Task: estimate the rVV10+SOC result for Ga3AlP2Sb2 in Cmm2 (+4.5% uniaxial strain along [001]).
Answer: lowest ω_opt(Γ) (< 0 if imaginary) 64.54 cm^-1

Task: estimate the AM05 result for double perovskite LiLa2RuO6 (remark: not the ground state).
Answer: net magnetic moment μ 0.30 Bohr magnetons per atom

Q: What does HSE give for NiAs-type niobium monosulfide (-2% uniaxial strain along [1-100])?
A: The lowest ω_opt(Γ) (< 0 if imaginary) is 147.2 cm^-1.

Task: estimate the PET-OMat-S (machine-learned potential) result for ordered Mg0.5Hg0.5S in I-42d.
Answer: Hill shear modulus 17.90 GPa, Young's modulus (Voigt–Reuss–Hill average) 48.22 GPa, elastic constant C11 65.09 GPa, elastic constant C12 45.61 GPa, elastic constant C13 45.75 GPa and elastic constant C33 68.13 GPa

Q: What does GGA-PBEsol give for PbMoF6 in R-3 (remark: without LO-TO splitting)?
A: The ω_max(Γ) is 601 cm^-1.

Task: estimate the r²SCAN result for La2Pd2ZnHgGa4 in C222.
Answer: density of states within about 0.4 eV of the Fermi energy 0.561 states/eV per atom and frequency of the highest optical mode at Γ in the computed cell 219.3 cm^-1

Task: estimate the r²SCAN result for InAl4Sb2P3 in Cm.
Answer: heat of formation -0.45 eV atom⁻¹

Q: What does LDA give for ordered Sr0.5Ca0.5F2 in P4/mmm (1 + 1 superlattice)?
A: The theoretical E_g is 6.60 eV.

Q: What does r2SCAN-L give for Ti3Mo2WGe2Si in Amm2?
A: The density of states within about 0.4 eV of the Fermi energy is 0.764 states/eV per atom and the mixing enthalpy with respect to P-62m Ti3Mo3Ge2Si and P-62m Ti3W3Ge2Si is -1.266 meV/atom.

Q: What does LDA give for Cu3Te2 in P-3m1?
A: The lowest ω_opt(Γ) (< 0 if imaginary) is 78.78 cm^-1.

Task: estimate the M05 result for ordered Mg0.6Zn0.4Se in I-4m2.
Answer: theoretical E_g 4.15 eV

Q: What does r²SCAN give for CaCd2ZnTe4 in R3m?
A: The density is 4.918 g cm⁻³, the nearest-neighbor distance averaged over all atoms is 2.795 Å, the cell parameter a is 4.600 Å, the c is 46.47 Å and the avg. NN distance at the Ca site (4 neighbors) is 3.006 Å.

Task: estimate the r²SCAN result for MgZr2Pd3 in P4/mmm.
Answer: heat of formation -0.65 eV atom⁻¹

Q: What does MACE-MPA-0 (machine-learned potential) give for 15R-SiC in R3m (+1.6% biaxial strain in the (11-20) plane)?
A: The cell volume per atom is 10.8 Å^3/atom.
When unstrained SiC (P3m1) is measured, the volume is 10.34 Å³/atom (diffraction).

Q: What does SevenNet-l3i5 (machine-learned potential) give for InGa3P2Sb2 in Pm (-3% uniaxial strain along [100])?
A: The strain energy per atom is 5.614 meV/atom and the σ (uniaxial, tension positive) is -2.277 GPa.

Q: What does r²SCAN give for Sn2Pb9Si in P3m1 (remark: without LO-TO splitting)?
A: The ω_max(Γ) is 268 cm^-1.

Task: estimate the WC result for GaIn3As2BiSb in Cm.
Answer: cell volume per atom 31.2 Å^3/atom

Q: What does PET-OMat-S (machine-learned potential) give for MgLa2Al7 in P-4m2?
A: The heat of formation is -0.35 eV atom⁻¹.

Q: What does HSE give for ScCu5 in F-43m?
A: The heat of formation is -0.15 eV atom⁻¹.

Q: What does PET-MAD-S 1.6 (machine-learned potential) give for Ge3C in P-6m2?
A: The elastic constant C44 is 40.69 GPa, the Poisson's ratio (Voigt–Reuss–Hill average) is 0.247, the v_L (polycrystal) is 5.309 km/s, the polycrystalline transverse sound velocity is 3.075 km/s and the Debye temperature from elastic constants is 391.2 K.

Task: estimate the HSE result for AlSiTe3 in C2/m (+1% biaxial strain in the (001) plane).
Answer: theoretical E_g 1.71 eV

Q: What does HSE give for Li3PSe4 (lithium tetraselenophosphate) in Pmn21 (at 1.5 GPa)?
A: The theoretical minimum direct band gap is 3.007 eV.

Q: What does r²SCAN give for TiNbCoSi2 in I-4m2?
A: The cell volume per atom is 15.3 Å^3/atom.

Task: estimate the GGA-PBEsol result for Ba2CoZnO2Se2 in P3m1 (remark: not the ground state; without LO-TO splitting).
Answer: ω_max(Γ) 616 cm^-1